Computed values

Task: estimate the r2SCAN+rVV10 result for monoclinic RbBi2BrF6 (#12).
Answer: atomic volume 17.8 A^3/atom

Task: estimate the r2SCAN+rVV10 result for Bi2SeS2 (R-3m).
Answer: atomic volume 27.1 A^3/atom

Q: What does r2SCAN give for K3NbH6 (P21/c)?
A: The degree of spin polarisation of a current flowing in the best direction is 0.0 %, the max. AM spin splitting is 0.00 eV, the mean altermagnetic band splitting is 0.000 eV and the altermagnetic (AM) stabilisation energy ΔE = min(E_non-AM) − min(E_AM) is -1.1 meV per magnetic atom.

Task: estimate the r2SCAN result for hexagonal K2UTcO6 (#187).
Answer: largest atom-resolved magnetic moment 1.34 μ_B, magnetisation μ_0M 0.00 T and magnetic energy difference ΔE = E_other − E_FM (lowest-energy other order) -107 meV per magnetic atom

Task: estimate the r2SCAN result for cubic Gd2RuH6 (#225).
Answer: net magnetic moment μ 1.73 μB/atom

Task: estimate the r2SCAN+rVV10 result for tetragonal Ba2PdZn3As4 (#115).
Answer: atomic volume 22.4 A^3/atom

In the lab, Pd3In (I4/mmm) shows a formation enthalpy of -212.6 kJ/mol (powder, 320 K, liquid-tin solution calorimetry).
Q: What does the RPA on formation and cohesion (on PBEsol's orbitals) give for cubic Pd3In (#221) (remark: from fcc In)?
A: The E_f (RPA) is -0.49 eV per atom.

Q: What does a learned potential, on a structure that the potential relaxed and DFT didn't give for tetragonal Rb2AuSn2 (#82)?
A: The V_MLIP (MLIP-relaxed geometry, not DFT-relaxed) is 43.24 A^3/atom, the MLIP formation energy (MLIP-relaxed structure, no DFT relaxation) is -0.206 eV per atom and the MLP-predicted formation energy with respect to competing phases for a structure relaxed by the MLP only, without DFT is 98 meV/atom.

Task: estimate the r2SCAN result for hexagonal ZrTcSi (#189).
Answer: atomic volume 16.0 A^3/atom

Task: estimate the HSE06 result for La2CuAlO6 (R-3).
Answer: net magnetic moment μ 0.00 μB/atom

Q: What does r2SCAN give for orthorhombic ZrIr (#62)?
A: The formation energy from the elements is -0.95 eV per atom.

Q: What does r2SCAN give for orthorhombic Gd2NiCu (#38)?
A: The bulk elastic modulus is 69 GPa.

Q: What does r2SCAN give for Ca2Sn5Ge (P4/mmm)?
A: The net magnetic moment μ is 0.00 μB/atom.

Task: estimate the PBE result for LiLuPtSn (F-43m).
Answer: net magnetic moment μ 0.00 μB/atom

Task: estimate the r2SCAN+rVV10 result for orthorhombic Cs4CrSiP4 (#23) (remark: the magnetic order is undecided).
Answer: largest atom-resolved magnetic moment 2.30 μ_B, magnetisation μ_0M 0.07 T, Fermi-level spin polarization magnitude 100 % and magnetic energy difference ΔE = E_other − E_FM (lowest-energy other order) 0.0 meV per magnetic atom

Q: What does r2SCAN give for CaCuGe2O6 (C2/c)?
A: The largest atom-resolved magnetic moment is 0.71 μ_B, the magnetisation μ_0M is 0.00 T and the magnetic energy difference ΔE = E_other − E_FM (lowest-energy other order) is -4 meV per magnetic atom.

Task: estimate the PBE result for orthorhombic NaSrPtAs (#62).
Answer: formation energy from the elements -0.77 eV per atom

Q: What does r2SCAN give for triclinic BaAlSi5O2N7 (#1)?
A: The formation energy from the elements is -1.78 eV per atom.

Experimentally, MnCO3 (rhodochrosite, R-3c) has a density of 3.6 g/cm³ (mean specific gravity of gem material).
Task: estimate the r2SCAN+U result for MnCO3 (R32).
Answer: mass density 3.61 g cm⁻³

Task: estimate the r2SCAN result for tetragonal RbCrH4 (#123).
Answer: atomic volume 12.6 A^3/atom

Q: What does r2SCAN give for orthorhombic NaCaPt2In (#44)?
A: The calculated band gap E_g is 0.00 eV.

Task: estimate the HSE06 result for orthorhombic RaBaGe (#62).
Answer: net magnetic moment μ 0.00 μB/atom

Q: What does r2SCAN give for cubic LiPt2Al (#225)?
A: The atomic volume is 13.3 A^3/atom.

Q: What does HSE06 give for orthorhombic USb2O6 (#36)?
A: The calculated direct band gap is 3.01 eV.